Task: estimate the r2SCAN+U result for SnFeLi₂O₄ (I4̄m2).
Answer: formation energy -1.94 eV/atom

Task: estimate the PBEsol result for D03 GaFe₃ (Fm3̄m) (compare: structure).
Answer: volume in PBEsol 11.37 Å³ per atom, formation energy in PBEsol -0.091 eV per atom and largest moment on an atom in PBEsol 2.39 μB
Measurements on GaFe3 (Pm-3m) find a volume of 12.67 Å³/atom (diffraction).

Q: What does r2SCAN give for the (10-10) surface of LiCl (P63mc)?
A: The ionization energy is 7.81 eV.

Q: What does the learned potential PET-OMATPES, at its own relaxed structure and not DFT's give for cobalt monogermanide (P6₃/mmc)?
A: The volume in a learned potential, at its own relaxed structure is 13.24 Å³ per atom, the formation energy in a learned potential, at its own relaxed structures is 0.007 eV per atom and the energy above rivals in a learned potential, at its own relaxed structures is 112 meV per atom.

Q: What does r2SCAN give for pentacalcium trialuminate (Cmc2₁)?
A: The density is 3.06 g/cm³, the energy above competing phases is 0 meV/atom and the cohesive energy is 6.18 eV/atom.
Experimentally, it has a density of 3067 kg/m³ (X-ray density).

Q: What does r2SCAN give for ZnO (Cmmm)?
A: The density is 6.35 g/cm³, the energy above competing phases is 149 meV/atom and the cohesive energy is 3.62 eV/atom.
In experiments on ZnO (P63mc), the density is 5.61 g/cm³ (bulk) and the cohesive energy is 3.78 eV per atom (heats of formation).

Q: What does r2SCAN+rVV10 give for Al₃SbO₆ (P3̄1m)?
A: The formation energy is -2.64 eV/atom.

Q: What does PBEsol give for PdLa₂Ge₂ (I4₁md)?
A: The formation energy is -0.89 eV/atom.

Task: estimate the PBEsol result for Nb₄TiTe₂S₆ (P6₃/mmc) (remark: the magnetic order is undecided).
Answer: largest atomic moment 0.10 μB, magnetisation 0.00 T, size of the spin polarisation at Fermi level 60 % and lead of parallel spins over the best other order 0.0 meV per magnetic atom

Task: estimate the r2SCAN+rVV10 result for NiV₃Sb₅ (Fmmm).
Answer: density 7.68 g/cm³, energy above competing phases 93 meV/atom, cohesive energy 3.91 eV/atom and states at Fermi level 0.29 per eV per atom

Task: estimate the PBEsol result for GaMn₆Ge (I4̄m2) (remark: the magnetic order is undecided).
Answer: largest atomic moment 2.26 μB, magnetisation 0.00 T, size of the spin polarisation at Fermi level 0.00 % and lead of parallel spins over the best other order -54 meV per magnetic atom

Q: What does HSE06 give for 3R-copper aluminum oxide (ISPIN = 1)?
A: The calculated least direct gap is 4.00 eV and the density is 5.11 g/cm³.
In experiments on CuAlO2 (delafossite, R-3m), the density is 5.06 g/cm³.

Task: estimate the r2SCAN result for Ga (R-3m) (no spin).
Answer: volume 19.1 Å³/atom
Experiment gives Ga (Cmcm) a volume of 18.68 Å³/atom (257 K, diffraction).

Task: estimate the r2SCAN result for Co₂Fe₃Si₃ (I4̄2d).
Answer: density 7.29 g/cm³, energy above competing phases 51 meV/atom, cohesive energy 4.99 eV/atom and states at Fermi level 0.32 per eV per atom

Task: estimate the r2SCAN result for Be₂MgP₂ (P4̄m2).
Answer: formation energy -0.51 eV/atom

Task: estimate the r2SCAN result for Pt₂GeSi (Pmn2₁).
Answer: volume 15.7 Å³/atom

Task: estimate the r2SCAN+U result for VOsO₄ (I4₁md).
Answer: formation energy -1.83 eV/atom

Q: What does r2SCAN give for BaV3Au (C2/m) (remark: the magnetic order is undecided)?
A: The largest atomic moment is 1.77 μB, the magnetisation is 0.00 T and the size of the spin polarisation at Fermi level is 0.00 %.

Q: What does r2SCAN+D4 give for GeSb₄Te₄ (P3̄m1)?
A: The bulk modulus is 31 GPa.

Q: What does r2SCAN+U give for NiZn₃O₄ (Cm)?
A: The bulk modulus is 131 GPa.

Q: What does r2SCAN give for ReNaSiO₆ (P2/c)?
A: The formation energy is -2.29 eV/atom.

Q: What does r2SCAN+U give for MnCa₃AsF₅ (R3̄m)?
A: The formation energy is -3.32 eV/atom.

Task: estimate the r2SCAN result for BeZrB (P6₃/mmc).
Answer: shear modulus 158 GPa and Young's modulus 365 GPa

Q: What does r2SCAN give for Mo₃Ga₂N₆ (P6₃/mcm)?
A: The formation energy is -0.48 eV/atom.

Q: What does r2SCAN+DMFT at 600 K with a fixed double counting, paramagnetic give for Fe₂Ac₃Ge₆ (P4̄m2) (double counting: fixed, bands: r2scan, kelvin: 600)?
A: The paramagnet's gap by DMFT is 0.0 eV, the paramagnet's largest lasting local moment along one axis by DMFT is 1.10 μB and the largest instantaneous local moment along one axis by DMFT is 2.06 μB.

Q: What does r2SCAN give for IrReTi₂ (P4/mmm)?
A: The formation energy is -0.82 eV/atom.

Q: What does r2SCAN+U give for V₃O₄ (I4₁md)?
A: The lead of parallel spins over the best other order is -64 meV per magnetic atom.

Q: What does r2SCAN+rVV10 give for Zn₂Y₂Se₅ (C222₁)?
A: The volume is 26.0 Å³/atom.

Q: What does HSE06, with r2SCAN's spin-orbit correction give for AlZn₂LiTe₄ (I4̄2m) (light: 450, lifetime: 1, gap: HSE06, bands: semilocal)?
A: The calculated band gap in the cell is 2.38 eV.

Q: What does r2SCAN give for CrInBa₂N₄ (C2/m)?
A: The formation energy is -0.69 eV/atom.

Task: estimate the r2SCAN+U result for CaMnTiN3 (C2/m).
Answer: formation energy -1.11 eV/atom

Q: What does r2SCAN+rVV10 give for BiAl₅P₄ (R3̄m)?
A: The formation energy is -0.49 eV/atom.